With r²SCAN, we obtain for Ca₃W₂N₆ (I4/mmm) (+1% biaxial strain in the (001) plane) an average volume per atom of 13.8 A^3/atom.
Calculations on PbSb₂O₆ (lead metaantimonate) (P-31m) (-3% biaxial strain in the (0001) plane) with GGA-PBEsol yield an average volume per atom of 14.3 A^3/atom. Experimentally, unstrained PbSb2O6 (P-31m) has a volume of 14.49 Å³/atom (diffraction).
With r2SCAN+D3(BJ), we obtain for WTiMoS₆ (P3m1) an average volume per atom of 18.2 A^3/atom.
Calculations on CrFeSi2 (Fm-3m) with GGA-PBEsol yield an average volume per atom of 10.9 A^3/atom.
Calculations on ordered Si₂.₅Ge₁.₅C (Cm) (at 9 GPa) with GFN1-xTB (tight binding) yield an average volume per atom of 16.6 A^3/atom.
Calculations on Ba₂In₇Sn (P-4m2) (-1.5% uniaxial strain along [110]) with GGA-PBEsol yield an average volume per atom of 29.4 A^3/atom.
With GGA-PBEsol, we obtain for SrCa₂In₂As₄ (P-1) (C2/m order) an average volume per atom of 28.3 A^3/atom.
With SevenNet-0 (machine-learned potential), we obtain for TiPtNiZn (I-4m2) (remark: doubtful: it relaxed to a cell whose proportions differ from the given one's by over 8%) an average volume per atom of 14.0 A^3/atom.
With HSE, we obtain for MnZn3Te2Se2 (Cmm2) (remark: not the ground state) an average volume per atom of 26.9 A^3/atom.
With LDA, we obtain for GaS (gallium monosulfide) (R-3m) an average volume per atom of 20.9 A^3/atom. As measured, GaS (P63/mmc) has a volume of 21.57 Å³/atom (diffraction).
With r²SCAN, we obtain for LuZrNO₂ (I2₁2₁2₁) (at 8 GPa) an average volume per atom of 12.6 A^3/atom.
With LDA, we obtain for alpha-silver gallate an average volume per atom of 11.6 A^3/atom. When AgGaO2 (Pna21) is measured, the volume is 13.59 Å³/atom (293 K, diffraction).
With PET-OMat-S (machine-learned potential), we obtain for Ru₂CoNi₂Al₃ (R3m) (+3% uniaxial strain along [1-100]) an average volume per atom of 12.7 A^3/atom.
With EAM (force field), we obtain for Ni₅Al₆ (Immm) (-1% biaxial strain in the (001) plane) an average volume per atom of 12.1 A^3/atom.
With r²SCAN, we obtain for Al₄BNP₄ (R3m) an average volume per atom of 16.5 A^3/atom.
Calculations on InGaMgO₄ (R3m) (+0.8% biaxial strain in the (0001) plane) with r²SCAN yield an average volume per atom of 11.8 A^3/atom.
With PET-OMat-S (machine-learned potential), we obtain for Cs₂HfCl₄Br₂ (C2/m) an average volume per atom of 35.9 A^3/atom.
With GGA-PBEsol, we obtain for NiCr₂SnO₆ (R3) (-1.5% biaxial strain in the (11-20) plane) an average volume per atom of 10.0 A^3/atom.
With LDA, we obtain for L12 Fe₃Ge an average volume per atom of 11.0 A^3/atom. When Fe3Ge (P63/mmc) is measured, the volume is 12.21 Å³/atom (diffraction).
With PET-OMat-S (machine-learned potential), we obtain for Cu₆MgGe (Cmmm) (P4/mmm order) an average volume per atom of 13.0 A^3/atom.
With r²SCAN, we obtain for tetragonal perovskite strontium tin oxide an average volume per atom of 13.3 A^3/atom. Measurements on SrSnO3 (Pnma) find a volume of 13.07 Å³/atom (diffraction).
With SOGGA11, we obtain for InBAs₂ (P3m1) an average volume per atom of 20.3 A^3/atom.
Calculations on Sc6SiTe4S (C2/m) with PET-MAD-S 1.6 (machine-learned potential) yield an average volume per atom of 23.5 A^3/atom.
With r²SCAN, we obtain for Ga₄AlInN₆ (R3) (+1% biaxial strain in the (11-20) plane) an average volume per atom of 12.0 A^3/atom.
With SCAN+rVV10, we obtain for ScPTe (P4/nmm) an average volume per atom of 22.6 A^3/atom.
With r²SCAN, we obtain for μ-Nb₆Ni₇ an average volume per atom of 13.7 A^3/atom.
Calculations on Sc2PdZn (Fm-3m) with r²SCAN yield an average volume per atom of 18.2 A^3/atom.
Calculations on CsRb2MnO4 (I-42m) (at 0.5 GPa) with rMS-RPBEl yield an average volume per atom of 23.3 A^3/atom.
Calculations on NaCa₂Ga₄ (Immm) with GGA-PBEsol yield an average volume per atom of 23.0 A^3/atom.
Calculations on rhombohedral graphite (carbon) (R-3m) with r2SCAN+rVV10 yield an average volume per atom of 8.7 A^3/atom. Experimentally, it has a volume of 8.74 Å³/atom (diffraction).
With r²SCAN, we obtain for Sc3Au2In (P4/mmm) an average volume per atom of 20.5 A^3/atom.
Calculations on C₅H₉NO₆S (P-1) (+3% uniaxial strain along [001]) with r2SCAN+D3(BJ) yield an average volume per atom of 9.6 A^3/atom. In experiments on unstrained C5H9NO6S (P-1), the volume is 10.08 Å³/atom (295 K, diffraction).